First-principles data

Crystal, Space group, Case, Theory, Remark, Result, experimental value
ordered Sc0.5Al0.5N, "P3m1, trigonal", -, HSE06, -, calculated VBM–CBM gap 4.57 eV, -
ordered Ge0.25Si0.75, "Fmm2, orthorhombic", +1% uniaxial strain parallel to [100], r2SCAN, -, cell parameter a 3.917 Å; length of lattice vector b 9.423 Å; c-axis lattice parameter 9.527 Å; theoretical density 2.963 g cm⁻³; ⟨d_NN⟩ 2.369 Å; distance from germanium to the closest atom in its first coordination shell 2.390 Å, -
TiAgIn2, "P3m1, trigonal", -, optB88-vdW, -, mean atomic volume 21.3 Å³ per atom, -
ordered Ga0.75Al0.25Sb, "R3m, rhombohedral", -, PET-OMAD-S (machine-learned potential), -, shear modulus (VRH average) 27.01 GPa; Young's modulus E in the Hill approximation 68.28 GPa; C11 89.49 GPa; C12 30.10 GPa; C13 24.63 GPa; C33 96.78 GPa, -
scheelite SrWO4, I41/a, -, LDA, -, calculated VBM–CBM gap 4.47 eV, -
Al2Ge, "I4/mcm, tetragonal", -, SCAN, -, DOS near E_F (about ±0.2 eV) 0.377 states/eV per atom, -
LiPb2Sn, "Fm-3m, cubic", -, PBEsol, -, mean atomic volume 26.2 Å³ per atom, -
hcp elemental silver, -, -, EAM (force field), -, min. optical phonon freq. at Γ (imag. as negative) 78.33 cm-1, -
AgPb3, "Pm-3m, cubic", -, PBEsol, -, DOS near E_F (about ±0.4 eV) 0.419 states/eV per atom; shear modulus (VRH average) 11.51 GPa; Young's modulus E in the Hill approximation 32.30 GPa; maximum phonon frequency at Γ (simulation cell) 87.76 cm-1; Poisson's ratio (Voigt–Reuss–Hill average) 0.403; longitudinal wave velocity of the polycrystalline aggregate 2.489 km s⁻¹, -
wurtzite aluminium nitride, -, under biaxial strain of +2.4% in the (0001) plane, PBEsol, -, mean atomic volume 10.9 Å³ per atom, unstrained AlN (P63mc): volume = 10.43 Å³/atom (diffraction)
antiperovskite potassium auride oxide, -, "-1.5% (001) biaxial strain, out-of-plane dimension fixed", PBEsol+D3, -, calculated VBM–CBM gap 0.30 eV, -
InVNAs, "P3m1, trigonal", -, PBEsol, doubtful, mean atomic volume 16.7 Å³ per atom, -
B1 silver(I) bromide, -, 8 GPa, PBEsol, without LO-TO splitting, maximum zone-center phonon frequency (no LO-TO splitting) 128 cm-1, "AgBr (Fm-3m) at ambient pressure: highest zone-centre phonon = 79 cm⁻¹ (290 K, far-infrared reflection)"
rock-salt tantalum monocarbide, -, under biaxial strain of +0.8% in the (001) plane, PET-OMAD-S (machine-learned potential), without LO-TO splitting, maximum zone-center phonon frequency (no LO-TO splitting) 575 cm-1, -
NiCu3, "P-6m2, hexagonal", -, PET-OMat-S (machine-learned potential), -, formation energy per atom 0.01 eV per atom, -
YGaN2, P-4m2, -1% biaxial strain in the (001) plane, PBEsol, -, longitudinal wave velocity of the polycrystalline aggregate 5.807 km s⁻¹; aggregate shear-wave velocity V_S 2.359 km s⁻¹; Debye temperature from elastic wave velocities 327.2 K, -